Task: estimate the MS-B86bl result for ordered Cd0.5Hg0.25Mg0.25Se (Pmm2).
Answer: atomic volume 29.0 Å3/atom

Q: What does HISS give for Y2Zn6In (P-3m1)?
A: The computed energy band gap is 0.00 eV.

Q: What does optB88-vdW give for PbZn3STe3 (R3m)?
A: The atomic volume is 30.2 Å3/atom.

Task: estimate the PET-OMat-S (machine-learned potential) result for ordered Lu3Al0.5Ga0.5N (Fm-3m) (remark: without LO-TO splitting).
Answer: highest optical phonon frequency at Γ 446 1/cm

Task: estimate the HISS result for MoPt2-type VNi2.
Answer: atomic volume 10.8 Å3/atom
As measured, it has a volume of 11.57 Å³/atom (diffraction).

Q: What does HISS give for Nb4Ru3Al (P4/mmm)?
A: The computed energy band gap is 0.00 eV.

Q: What does PET-OMAD-S (machine-learned potential) give for CuCNTe (R3m)?
A: The formation energy is 0.39 eV/atom.

Task: estimate the LDA result for Ag3In (P-6m2) (on the lattice of Ag3Al).
Answer: density of electronic states g(E) within roughly 0.2 eV on either side of the Fermi level 0.202 states/eV per atom and Fermi-surface average of vF 11.73 10⁵ m/s

Task: estimate the r2SCAN result for GaAlNP (P3m1) (-2.25% uniaxial strain along [11-20]).
Answer: lowest Γ-point phonon frequency excluding acoustic modes (imaginary reported as negative) 72.31 1/cm

Q: What does HSE06 give for Cu2HgSiS4 (Pc) (+1.5% shear strain between [001] and [010])?
A: The mean nearest-neighbour (NN) spacing is 2.235 angstrom, the shortest Hg–neighbor distance in the first coordination shell is 2.531 angstrom and the largest Hg–ligand distance in the first coordination shell is 2.561 angstrom.

Task: estimate the HSE06 result for RhPt (Pm-3m) (remark: without LO-TO splitting).
Answer: highest optical phonon frequency at Γ 174 1/cm

Task: estimate the r2SCAN result for GdSeF (P4/nmm).
Answer: compression modulus 98 GPa

Task: estimate the PBEsol result for Ag4TiTe4 (I-42m) (-3% biaxial strain in the (110) plane).
Answer: computed lowest direct bandgap 1.172 eV

Task: estimate the PBEsol result for BaErB2O6 (R-3).
Answer: Hill-averaged shear modulus GH 30.92 GPa, E_Hill 82.48 GPa, single-crystal elastic constant C11 171.9 GPa, single-crystal elastic constant C12 67.53 GPa, single-crystal elastic constant C13 63.19 GPa and single-crystal elastic constant C33 78.92 GPa

Q: What does PBEsol give for Be2Sn2PAs3 (C2)?
A: The atomic volume is 21.3 Å3/atom.

Task: estimate the HSEsol result for SiC (P3m1) (+1.5% biaxial strain in the (11-20) plane).
Answer: lowest Γ-point phonon frequency excluding acoustic modes (imaginary reported as negative) 168.8 1/cm

Task: estimate the r2SCAN result for Ca2SrO3 (P-3m1).
Answer: mass density 3.985 g/cm^3, mean nearest-neighbour (NN) spacing 2.450 angstrom, unit-cell edge length a 3.484 angstrom, c-axis length 8.556 angstrom and Ca-site bond length averaged over the 6 nearest neighbours 2.433 angstrom

Q: What does PET-MAD-S 1.6 (machine-learned potential) give for NiSn (P6_3/mmc) (+1.5% uniaxial strain along [0001])?
A: The atomic volume is 17.0 Å3/atom.
As measured, unstrained NiSn (P63/mmc) has a volume of 18.18 Å³/atom (diffraction).

Task: estimate the PET-OMat-S (machine-learned potential) result for YSc3In2N6 (P3m1) (+4.5% biaxial strain in the (10-10) plane).
Answer: lowest Γ-point phonon frequency excluding acoustic modes (imaginary reported as negative) 41.37 1/cm

Task: estimate the PET-OMat-S (machine-learned potential) result for Hf3TaC2N2 (Cmmm) (remark: without LO-TO splitting).
Answer: highest optical phonon frequency at Γ 677 1/cm

Task: estimate the HSE06 result for LaScSe2 (R3m) (on the lattice of YScSe2).
Answer: computed energy band gap 0.00 eV

Q: What does PBEsol give for CuZnSn2Sb4 (I-4) (at 4.5 GPa)?
A: The density of electronic states g(E) within roughly 0.2 eV on either side of the Fermi level is 0.299 states/eV per atom.

Q: What does r2SCAN give for ordered ScZn2Al0.5Ga1.5 (C222) (on the lattice of Y2Zn4AlGa3) (remark: without LO-TO splitting)?
A: The highest optical phonon frequency at Γ is 293 1/cm.

Task: estimate the r2SCAN result for BaSrGaGe (Amm2) (remark: doubtful).
Answer: λ 0.340 and conduction-electron mean free path at 300 K 4.030 nm

Q: What does HSE06 give for Nb2TaMo3 (P2/m) (remark: doubtful: it includes the strain energy of another functional's geometry)?
A: The formation energy is -0.09 eV/atom.

Task: estimate the r2SCAN result for Ca3BBiO3 (P6_3/mmc) (on the lattice of Ca3BSbO3).
Answer: mean nearest-neighbour (NN) spacing 1.995 angstrom and Bi-site bond length averaged over the 8 nearest neighbours 3.278 angstrom

Q: What does r2SCAN give for α-CuInSe2 (+1.6% biaxial strain in the (110) plane)?
A: The out-of-plane strain ε⊥ for the (110) orientation is -1.321 %.

Task: estimate the SevenNet-0+D3(BJ) (machine-learned potential) result for CsRbHgTe (F-43m).
Answer: compression modulus 15 GPa

Task: estimate the PBEsol result for YTi2N3 (P-3m1) (on the lattice of YHf2N3) (remark: without LO-TO splitting).
Answer: highest optical phonon frequency at Γ 469 1/cm

Task: estimate the PET-OMat-S (machine-learned potential) result for Ni4GaGe3 (Im-3m) (remark: without LO-TO splitting).
Answer: highest optical phonon frequency at Γ 209 1/cm

Q: What does PET-MAD-S 1.6 (machine-learned potential) give for TaPt2 (Immm)?
A: The compression modulus is 219 GPa.

Q: What does r2SCAN give for Y3Mg2Al (P4/mmm)?
A: The ρλ figure of merit for c-axis transport is 23.99 10⁻¹⁶ Ω m².